Simulation summary

Cu₂HgSiTe₂S₂ (space group Fmm2, No. 42) by DFT-PBEsol => volume per atom 23 Å³/atom
LiCaUF8 (space group I-4), neutral F vacancy (2-fold site), 33-atom cell, from the pure elements by SevenNet-0 (machine-learned potential) => defect formation energy 3.4 eV
yttrium manganese nickel phosphide Y₂MnNi₄P₃ (space group P4̄m2, No. 115), neutral N interstitial, supercell size: 40 atoms by DFT-HSE06 => density of states within about 0.4 eV of the Fermi energy 0.339 states/eV per atom, spin polarisation in the vicinity of the Fermi level 0.60 %, M_tot per cell 18.6 μ_B, largest local spin magnetic moment μ_spin 4.039 μ_B
Cu₈In₃Sn intermetallic (space group P3m1, No. 156) by DFT-PBEsol => density of states within about 0.4 eV of the Fermi energy 0.269 states/eV per atom
ScPdAuAg (space group I-4m2), (100) surface, 6.0 Å film by DFT-HSE06 (remark: doubtful: it includes the strain energy of another functional's geometry) => surface energy σ 1.4 J m-2
Mg₇CoGe₆O₂₁ (space group P1, No. 1), dopants on mutually distant sites by SCAN+rVV10 => M_tot per cell 10 μ_B, largest local spin magnetic moment μ_spin 3.232 μ_B
Ta4VMo (space group P4/mmm) by mBEEF (remark: doubtful: it includes the strain energy of another functional's geometry) => formation energy -0.1 eV per atom
Ta3W3Mo (space group R3m) by EAM (force field) => G_VRH 108.5 GPa, Hill-averaged Young's modulus 284.4 GPa, elastic tensor component C11 401.6 GPa, elastic tensor component C12 178.8 GPa, elastic tensor component C13 169.3 GPa, elastic tensor component C33 411.2 GPa
TiVMo6 (space group P4/mmm), W substituting for V, 1 in 4 by vdW-DF3-opt1 => density of states within about 0.4 eV of the Fermi energy 0.632 states/eV per atom
ZrTi₂Ru₃ intermetallic (space group P4/mmm, No. 123), (110) slab, film 8.8 angstroms in thickness by DFT-PBEsol => work function 4.5 eV
Sr₂LaCu₉ intermetallic (space group C2/m, No. 12), substitutional Li impurity at the Cu site (site 3 of 3), site fraction 1/27 by r2SCAN+SOC => density of states within about 0.4 eV of the Fermi energy 0.505 states/eV per atom
XA-type Fe₂CoSi, substitutional Rh impurity at the Co site, site fraction 1/8 by HSE03 => largest local spin magnetic moment μ_spin 3.094 μ_B
β-PtO2 (space group Pnnm), (110) surface, 9.5 Å film by HSE12 => calculated band gap 0.0 eV; vs measured: PtO2 (P-3m1): band gap = 1.3 eV (film, optical)
TiTaMoIr intermetallic (space group F4̄3m, No. 216) by DFT-r2SCAN => lattice constant a 6.306 Å, ρ_calc 13.69 g/cm3, ⟨d_NN⟩ 2.731 Å, minimum distance between any two atoms 2.731 Å
cesium thallium antimonide Cs₂TlSb (space group Imm2, No. 44) by DFT-PBEsol => bulk modulus K 13 GPa
ZrTiSn intermetallic (space group P4/nmm, No. 129), substitutional Ta impurity at the Zr site, site fraction 1/8 by r2SCAN+rVV10+SOC (remark: doubtful: it includes the strain energy of another functional's geometry) => ΔE_sub 1.5 eV
tantalum molybdenum telluride TaMoTe₄, substitutional Sb impurity at the Te site (site 2 of 4) in a sheet, site fraction 1/24 by PET-OMat-S (machine-learned potential) => ΔE_sub 0.9 eV
YRuSn2, (001) film, about 11 Å thick (on the ordered crystal's own axes), with Pb for the outermost Sn by DFT-PBEsol => density of states within about 0.2 eV of the Fermi energy 0.626 states/eV per atom
In₂Al₅P₂As₅ (space group Cm, No. 8), neutral P-site vacancy (next to 4 Al), supercell size: 42 atoms by DFT-r2SCAN => average nearest-neighbor outward relaxation at the defect site -0.112 Å, largest displacement of a host atom 0.424 Å
ZrNiAl-type ScRuSi by PET-MAD-S 1.6 (machine-learned potential) => volume per atom 15 Å³/atom
Bi₂Ge₃O₉ (space group P6₃/m, No. 176), substitutional In impurity at the Ge site, site fraction 1/6 by WC => calculated widest gap in the density of states around E_F 3.062 eV, calculated highest occupied to lowest unoccupied eigenvalue gap 0.000 eV
LaYInGa intermetallic, (110)-oriented film, ~8 Å thick, outermost In replaced by Pb by DFT-HSE06 => calculated band gap 0.0 eV
LaScPt2Zn (space group I-4m2), (100) surface, 4.1 Å film by MS-B86bl => calculated band gap 0.0 eV
La4SbSe3 (space group Pmmm) by N12 => calculated band gap 0.0 eV
delta-AuSn (space group P63/mmc), Ag substituting for Au, 12.5% Ag by DFT-PBEsol => density of states within about 0.4 eV of the Fermi energy 0.368 states/eV per atom
NiBi (nickel bismuthide) (space group Cmcm, No. 63), (100) slab, film 3.7 angstroms in thickness by DFT-r2SCAN => ⟨d_NN⟩ 2.507 Å, slab thickness d between the centres of the outermost atoms 2.296 Å, minimum distance between any two atoms 2.394 Å
RuNi₄Al₅ intermetallic (space group P4/mmm, No. 123), (110) slab, film 4.1 angstroms in thickness by DFT-r2SCAN => ⟨d_NN⟩ 2.451 Å, slab thickness d between the centres of the outermost atoms 2.288 Å, minimum distance between any two atoms 2.428 Å
strontium platinum aluminum silicide SrPtAl₂Si (space group I4mm, No. 107) by DFT-r2SCAN => calculated band gap 0.0 eV
Pt2Zn3Sn2 (space group P63/mmc), neutral Zn interstitial, 42-atom cell, from the pure elements by MS0 (remark: doubtful: it includes the strain energy of another functional's geometry) => defect formation energy 1.2 eV
lead tin telluride PbSnTe₂ (space group R3m, No. 160), neutral Te-on-Sn antisite defect, supercell size: 28 atoms by DFT-r2SCAN => average nearest-neighbor outward relaxation at the defect site 0.067 Å, largest displacement of a host atom 0.642 Å
Cd3HgSe2Te2 (space group Amm2) by PET-OMat-S+D3(BJ) (machine-learned potential) => bulk modulus K 43 GPa
Ba₃La₃AsP₂Se₃ (space group Cm, No. 8) by DFT-r2SCAN => formation energy -2.0 eV per atom